Calculated properties

rev-vdW-DF2 predicts that beta-TaRu (remark: doubtful: it includes the strain energy of another functional's geometry) has a formation energy of -0.29 eV per atom.
SevenNet-l3i5 (machine-learned potential) predicts that VCoSi [F-43m] (remark: without LO-TO splitting) has a highest zone-center phonon of 358 cm⁻¹.
PBE0 predicts that manganese monotelluride [R-3m] has a largest spin moment on one atom of 4.500 μB. In experiments on MnTe (NiAs type, P63/mmc), the ordered moment is 5 μB (for Mn).
SevenNet-0+D3(BJ) (machine-learned potential) gives Sc2AsPO8 [I-4m2] (+3% uniaxial strain parallel to [100]) a volume of 11.4 Å³ per atom.
DFT-PBE gives InGaAl4N6 [Cm] an electron effective mass of 0.24 electron masses.
DFT-r2SCAN predicts that BaCaZr2O6 [P4/mmm] has a computed smallest direct gap of 4.079 eV.
PBE+D3(BJ) predicts that zirconium chloride [P2/c] (-1.2% uniaxial strain parallel to [100]) has a lattice constant a of 6.249 Å, a lattice constant b of 7.438 Å, a lattice constant c of 6.199 Å, a density of 2.823 g/cm³, a mean distance to the nearest neighbour of 2.394 Å and a shortest distance from Zr to its first shell of neighbours of 2.325 Å. Measurements on ZrCl4 (P2/c) find a = 6.361, b = 7.407, c = 6.256 Å (X-ray diffraction, on the paper's own axes). Measurements on unstrained ZrCl4 (P2/c) find a density of 2.8 g/cm³ (298 K).
DFT (LDA) gives baddeleyite (zirconium(IV) oxide) (+2.4% uniaxial strain parallel to [100]) a computed band gap of 3.40 eV. In the lab, unstrained ZrO2 (monoclinic, P21/c) shows a band gap of 5.83 eV (direct).